Calculated properties

r2SCAN gives the neutral V_{Y} defect (12-fold site) in tetragonal Pd5 Si2 Y2 [P4/mmm] (36-atom cell) a D(E) averaged from about 0.4 eV below to about 0.4 eV above E_F of 0.430 states/eV per atom.
HISS gives the Mn_{Mo} defect in trigonal Mo1 Nb1 Ti1 [P3m1] (1 in 9) a D(E) averaged from about 0.4 eV below to about 0.4 eV above E_F of 0.718 states/eV per atom.
r2SCAN gives a neutral Hf vacancy (next to 3 N) in Hf8Ga2C3N3 [P-3m1] (48-atom cell) a D(E) averaged from about 0.4 eV below to about 0.4 eV above E_F of 0.242 states/eV per atom.
N12 predicts that the Ta_{Zr} defect (site 1 of 2) in hexagonal Mg1 Sn1 Zr6 [P-6m2] (1 in 18) has a D(E) averaged from about 0.4 eV below to about 0.4 eV above E_F of 0.916 states/eV per atom.
PBEsol predicts that the neutral Zn_{Sc} defect in AlB2-type ScZn2 (36-atom cell) has a D(E) averaged from about 0.4 eV below to about 0.4 eV above E_F of 0.634 states/eV per atom.
SOGGA predicts that the neutral V_{Ga} defect in tetragonal Ba1 Ga4 Pd3 [P4/mmm] (32-atom cell) has a D(E) averaged from about 0.4 eV below to about 0.4 eV above E_F of 0.460 states/eV per atom.
PBEsol gives Ni substituting for Fe (site 4 of 4) in Fe13Co2Pt [P4/mmm] (3.85% Ni) a D(E) averaged from about 0.4 eV below to about 0.4 eV above E_F of 0.815 states/eV per atom, a spin polarization P close to the Fermi level of -13.74 %, a total magnetic moment per cell of 72.29 Bohr magnetons and a largest local magnetic moment (spin contribution) of 2.667 Bohr magnetons.
PBEsol predicts that a vanadium dopant on a Ti site in rhombohedral Al5 Cu1 Ti1 [R3m] (1 in 4) has a D(E) averaged from about 0.4 eV below to about 0.4 eV above E_F of 0.588 states/eV per atom.
WC predicts that rhombohedral Cr1 Fe3 Nb2 [R-3m] has a D(E) averaged from about 0.4 eV below to about 0.4 eV above E_F of 1.346 states/eV per atom.
PBEsol gives SrPuO4 [R-3m] (remark: doubtful) a D(E) averaged from about 0.4 eV below to about 0.4 eV above E_F of 0.634 states/eV per atom and a spin polarization P close to the Fermi level of 99.99 %.
LDA predicts that the F_{O} defect in hexagonal O1 Sc3 Zn1 [P63/m] (1 in 6) has a D(E) averaged from about 0.4 eV below to about 0.4 eV above E_F of 0.940 states/eV per atom.
r2SCAN gives monoclinic Ge5 Se6 [C2/m] a D(E) averaged from about 0.4 eV below to about 0.4 eV above E_F of 0.382 states/eV per atom.
LDA gives orthorhombic Co1 Na2 S2 [Ibam] a D(E) averaged from about 0.4 eV below to about 0.4 eV above E_F of 0.783 states/eV per atom, a spin polarization P close to the Fermi level of -18.99 % and a largest local magnetic moment (spin contribution) of 1.681 Bohr magnetons.
r2SCAN+SOC gives the W_{Mo} defect (site 2 of 3) in tetragonal Mo6 Nb1 V1 [P4/mmm] (1 in 24) a D(E) averaged from about 0.4 eV below to about 0.4 eV above E_F of 0.510 states/eV per atom.
PBEsol predicts that the neutral V_{Cu} defect (site 3 of 3) in monoclinic Ca1 Cu12 [C2/m] (26-atom cell) has a D(E) averaged from about 0.4 eV below to about 0.4 eV above E_F of 0.326 states/eV per atom.
r2SCAN+SOC predicts that monoclinic Ge1 Si7 Sn4 [Cm] has a D(E) averaged from about 0.4 eV below to about 0.4 eV above E_F of 0.060 states/eV per atom.
r2SCAN+SOC predicts that IrSn4 [C2/m] has a D(E) averaged from about 0.4 eV below to about 0.4 eV above E_F of 0.330 states/eV per atom.
MS0 predicts that hexagonal Ga1 Pt1 Sc1 [P-62m] has a D(E) averaged from about 0.4 eV below to about 0.4 eV above E_F of 0.547 states/eV per atom.
r2SCAN+SOC predicts that tetragonal Ir1 Ni2 Pd1 Si2 [P4mm] has a D(E) averaged from about 0.4 eV below to about 0.4 eV above E_F of 0.390 states/eV per atom.
HSE06 gives the Ga_{Sn} defect (7-fold site) in cubic Co3 Sn7 [Im-3m] (1 in 28) a D(E) averaged from about 0.4 eV below to about 0.4 eV above E_F of 0.277 states/eV per atom.
PBEsol gives Pd substituting for Fe in Heusler FeCo2Ge [Fm-3m] (1 in 8) a D(E) averaged from about 0.4 eV below to about 0.4 eV above E_F of 0.900 states/eV per atom, a spin polarization P close to the Fermi level of -54.70 %, a total magnetic moment per cell of 38.8 Bohr magnetons and a largest local magnetic moment (spin contribution) of 2.869 Bohr magnetons.
PBEsol predicts that the Fe_{Ga} defect in MAX-phase niobium gallium carbide (25% Fe) has a D(E) averaged from about 0.4 eV below to about 0.4 eV above E_F of 0.453 states/eV per atom, a spin polarization P close to the Fermi level of -2.65 %, a total magnetic moment per cell of 1.073 Bohr magnetons and a largest local magnetic moment (spin contribution) of 1.341 Bohr magnetons.
HSE06 predicts that Re substituting for Mn (next to 6 Al and 6 Mn) in γ2-Mn5Al8 [R3m] (1 in 10) has a D(E) averaged from about 0.4 eV below to about 0.4 eV above E_F of 0.365 states/eV per atom, a spin polarization P close to the Fermi level of -11.52 %, a total magnetic moment per cell of 32.24 Bohr magnetons and a largest local magnetic moment (spin contribution) of 3.951 Bohr magnetons.
r2SCAN gives TiCo7Al8 [Cmmm] (middle pair) (remark: doubtful) a D(E) averaged from about 0.4 eV below to about 0.4 eV above E_F of 0.374 states/eV per atom, a spin polarization P close to the Fermi level of 32.80 %, a total magnetic moment per cell of 5.678 Bohr magnetons and a largest local magnetic moment (spin contribution) of 0.979 Bohr magnetons.
r2SCAN+rVV10 gives the Ir_{Ta} defect (6-fold site) in tetragonal B2 Ta3 [P4/mbm] (1 in 18) a D(E) averaged from about 0.4 eV below to about 0.4 eV above E_F of 0.264 states/eV per atom.
LDA predicts that the Hf_{Nb} defect in hexagonal Au2 Nb1 [P6/mmm] (1 in 9) has a D(E) averaged from about 0.4 eV below to about 0.4 eV above E_F of 0.364 states/eV per atom.
r2SCAN gives a neutral Au vacancy (next to 4 Ag and 8 Au) in NiAu4Ag [P4/mmm] (24-atom cell) a D(E) averaged from about 0.4 eV below to about 0.4 eV above E_F of 0.719 states/eV per atom.
optPBE-vdW gives the neutral N_{i} defect in monoclinic Co2 Ni5 Pt5 [C2/m] (36-atom cell) a D(E) averaged from about 0.4 eV below to about 0.4 eV above E_F of 1.351 states/eV per atom, a spin polarization P close to the Fermi level of -36.72 % and a largest local magnetic moment (spin contribution) of 1.861 Bohr magnetons.
LDA predicts that rhombohedral Fe8 Ni1 Y3 [R-3m] has a D(E) averaged from about 0.4 eV below to about 0.4 eV above E_F of 0.931 states/eV per atom, a spin polarization P close to the Fermi level of -46.99 % and a largest local magnetic moment (spin contribution) of 2.450 Bohr magnetons.
Experiment gives U2AsN2 (P-3m1) an ordered moment of 1.6 μB (for U, 4 K, neutron diffraction). AM05 predicts that U2AsN2 [P-3m1] has a D(E) averaged from about 0.4 eV below to about 0.4 eV above E_F of 1.722 states/eV per atom, a spin polarization P close to the Fermi level of 53.17 % and a largest local magnetic moment (spin contribution) of 1.262 Bohr magnetons.
rVV10 gives the Bi_{Ti} defect in trigonal Mn1 Te4 Ti1 [P-3m1] (1 in 4) a D(E) averaged from about 0.4 eV below to about 0.4 eV above E_F of 0.585 states/eV per atom, a spin polarization P close to the Fermi level of -9.73 %, a total magnetic moment per cell of 11.64 Bohr magnetons and a largest local magnetic moment (spin contribution) of 3.274 Bohr magnetons.
HSE06 predicts that C substituting for N in TaMoN [Cm] (1 in 12) has a D(E) averaged from about 0.4 eV below to about 0.4 eV above E_F of 0.459 states/eV per atom.